Simulation summary

Calculations on the chalcopyrite AgGaTe$_{2}$ (110) surface (4.4 Å film) with DFT (PBE) yield an E$_{vac}$ − E$_{CBM}$ of 3.4 eV. Calculations on Al substituting for Si in CdZnSiO4 in I212121 (1 in 4) with PBE+D3 yield a maximum local spin moment of 0.181 Bohr magnetons. With PBE+D3(BJ), we obtain for a neutral Ge-on-Si antisite defect (Ge$_{\mathrm{Si}}$) (site 1 of 2) in Si$_{2}$CGe in #26 (32-atom cell, from the pure elements) (remark: doubtful: it includes the strain energy of another functional's geometry) an E$_{form}$ of 0.6 eV. Calculations on a neutral Li-on-S antisite defect (Li$_{\mathrm{S}}$) in Li$_{2}$Sb$_{2}$Se$_{3}$S in #1 (32-atom cell) with DFT (r2SCAN) yield a calculated largest energy gap near the Fermi level of 0.265 eV and a calculated HOMO-LUMO gap of 0.000 eV. Calculations on the Pb$_{3}$SeTe$_{2}$ (10-10) surface in #164 (15.8 Å film) with DFT (LDA) yield an E$_{vac}$ − E$_{CBM}$ of 4.3 eV. Calculations on a slab model of the (001) surface of ZnP$_{2}$ (about 14 Å thick, with As for the outermost P) with AM05 yield an E$_{vac}$ − E$_{CBM}$ of 3.0 eV. Calculations on the L12 Fe$_{3}$Pd (111) surface in #221 (4.2 Å film) with vdW-DF yield a total magnetic moment per atom of 2.2 μB/atom. With SevenNet-0+D3(BJ) (machine-learned potential), we obtain for ScAl$_{3}$N$_{4}$ in #156 a volume of 11 Å³ per atom. Calculations on AsSbSeTe$_{2}$ in #160 with HSE06@PBE (remark: doubtful: the step to a band edge, which was taken from another method's bands, may not hold here) yield a calculated band gap of 0.3 eV. With revPBE, we obtain for the TaTiC$_{2}$ (110) surface in #123 (10.9 Å film) a work function of 3.3 eV. Calculations on Ge3Si3N8 in R-3m with revPBE yield an E$_{f}$ of -0.3 eV/atom. Calculations on a 2D form of rhombohedral Bi$_{2}$Se$_{3}$ in #166 (3 layers) with PBEsol+D3 yield an ionization potential of 5.4 eV. Calculations on the MgGeAs$_{2}$ (010) surface in #33 (4.2 Å film) with SCAN yield an E$_{vac}$ − E$_{CBM}$ of 4.2 eV. Calculations on the InAlAsSb (11-20) surface in #156 (6.4 Å film) with DFT (PBE) (remark: doubtful: it includes the strain energy of another functional's geometry) yield a surface energy σ of 0.4 J/m^2. Calculations on SnSi$_{5}$Ge$_{3}$C$_{3}$ in #8 with PET-OMat-S (machine-learned potential) yield a G$_{H}$ of 68.79 GPa, a Young's modulus (Voigt–Reuss–Hill average) of 169.4 GPa, a highest zone-center phonon frequency of the computed cell of 781.0 cm-1, a formation energy referenced to the Cm phases of SnSi$_{5}$Ge$_{6}$ and SnSi$_{5}$C$_{6}$ of 284.0 meV per atom, a Poisson's ratio ν$_{H}$ in the Hill approximation of 0.231 and a H$_{V}$ (empirical estimate) of 10.39 GPa. Calculations on a neutral W-on-Ta antisite defect (W$_{\mathrm{Ta}}$) in Ta$_{3}$W$_{4}$ in #146 (35-atom cell, W-rich) with PET-OMat-S (machine-learned potential) yield an E$_{form}$ of -0.3 eV. With PBE+D3(BJ), we obtain for the ε-Au$_{3}$In (100) surface (4.7 Å film) a work function of 4.5 eV. Calculations on Ti$_{2}$N$_{2}$O in #9 with DFT (PBEsol) yield a softest optical mode frequency at q = 0 (negative if unstable) of 180.6 cm-1, an average high-frequency dielectric constant of 12.12 and a directionally averaged long-wavelength refractive index of 3.482. With DFT (PBE), we obtain for the (11-20) surface of Cu2InGaO4 in P-3m1 (8.0 Å film) an average nearest-neighbour interatomic distance of 1.908 Å, a slab thickness between the outermost nuclei of 6.737 Å and a shortest nearest-neighbor distance of 1.840 Å. With MACE-MPA-0 (machine-learned potential), we obtain for Fe6CoPdNi2 in P4mm (remark: doubtful: it relaxed to a cell whose proportions differ from the given one's by over 8%) an E$_{f}$ of 0.0 eV/atom. With DFT (r2SCAN), we obtain for Ge substituting for Si (Ge$_{\mathrm{Si}}$) in LaPt$_{3}$Si in #25 (1 in 6) a substitution energy of 0.8 eV. Calculations on the alpha-Sn (110) surface in #227 (4.7 Å film, hydrogen-capped) with DFT (r2SCAN) yield a surface formation energy with respect to the bulk and H$_{2}$ molecules of 0.475 J/m^2. Calculations on P substituting for O (site 6 of 6) in InGa3O6 in Cm (1 in 18) with optB88-vdW (remark: doubtful: it includes the strain energy of another functional's geometry) yield a substitution energy of 5.2 eV. Calculations on YGa$_{2}$ in #191 with PET-OMAD-S (machine-learned potential) yield a volume of 20 Å³ per atom. Measurements on YGa2 (P6/mmm) find a volume of 21.10 Å³/atom (diffraction). With CHGNet 0.3.0 (machine-learned potential), we obtain for the LaY$_{3}$O$_{6}$ (010) surface in #8 (7.3 Å film) a surface energy σ of 0.8 J/m^2. Calculations on Ta$_{9}$FeCoS$_{6}$ in #174 with SevenNet-l3i5 (machine-learned potential) yield an E$_{f}$ of -0.8 eV/atom. Calculations on the CaNi$_{2}$Si$_{2}$ (100) surface in #139 (8.0 Å film) with DFT (LDA) yield a work function of 4.2 eV. Calculations on the (110) surface of YPtSb in F-43m (13.9 Å film) with DFT (PBE) (remark: doubtful: it includes the strain energy of another functional's geometry) yield a surface energy σ of 1.1 J/m^2. Calculations on Al$_{6}$SiGe in #187 with PBE+D3(BJ) yield a mean density of states in a window of roughly ±0.4 eV centred on E$_{F}$ of 0.435 states/eV per atom and a formation energy referenced to the P63/mmc phases of Al$_{3}$Ge and Al$_{3}$Si of 4.815 meV per atom. Calculations on PbSb2O6-type SrSb2O6 in P-31m with WC yield a calculated band gap of 2.5 eV. When it is measured, the band gap is 5.0 eV (powder, optical). Calculations on a 2D form of In$_{2}$SbI in #186 (1 layer) with r²SCAN+D3(BJ) yield a calculated band gap of 0.9 eV. With r²SCAN+D3(BJ), we obtain for a 2D form of Sb$_{4}$SSe$_{2}$Te$_{3}$ in #8 (1 layer) an E$_{f}$ of -0.2 eV/atom.